Computed values

We ran MS-PBEl on ordered Hf0.5Ti0.5O2 [#119] and found that its formation energy is -3.27 eV/atom. In experiments on HfTiO4 (orthorhombic alpha-PbO2 type, disordered, Pbcn), the formation enthalpy is -2034 kJ/mol (powder, 298 K, oxide-melt solution calorimetry with tabulated oxide enthalpies). We ran DFT-PBEsol on SrAgSeCl [P4/nmm] and found that its formation energy is -1.44 eV/atom. We ran DFT-r2SCAN on Ir2NiTi3Zn3 [#189] and found that its formation energy is -0.58 eV/atom. We ran WC on LaO4Sr [#8] and found that its formation energy is -2.46 eV/atom. When MnNi2Sc2Sn [#164] is calculated with MACE-MPA-0 (machine-learned potential), the formation energy is -0.39 eV/atom. When ordered Rb0.5Li0.5Cl [#129] is calculated with r2SCAN+D3(BJ), the formation energy is -2.21 eV/atom. When InMgPt2 [#123] is calculated with DFT-r2SCAN, the formation energy is -0.71 eV/atom. We ran r2SCAN+rVV10 on Hg2Be4S3Se3 [P3m1] (remark: doubtful: it includes the strain energy of another functional's geometry) and found that its formation energy is -0.71 eV/atom. When ordered W1.5Mo1.5Al [#25] is calculated with TM (remark: doubtful: it includes the strain energy of another functional's geometry), the formation energy is -0.15 eV/atom. We ran DFT-r2SCAN on AgSiZr [#187] and found that its formation energy is -0.34 eV/atom. When Ga2In5P7 [#119] is calculated with PET-OMAD-S (machine-learned potential), the formation energy is -0.24 eV/atom. When CuSbSe [#31] is calculated with r2SCAN+rVV10 (remark: doubtful: it includes the strain energy of another functional's geometry), the formation energy is -0.11 eV/atom. When Zr2Nb [I4/mmm] is calculated with DFT-HSE06, the formation energy is 0.16 eV/atom. When Sn2S3Te [Pm] is calculated with r2SCAN+D3(BJ), the formation energy is -0.43 eV/atom. We ran optB88-vdW on Au2Cs2S3SeZr [#1] and found that its formation energy is -1.12 eV/atom. We ran DFT (LDA) on LaNiPtSn [#160] and found that its formation energy is -0.71 eV/atom.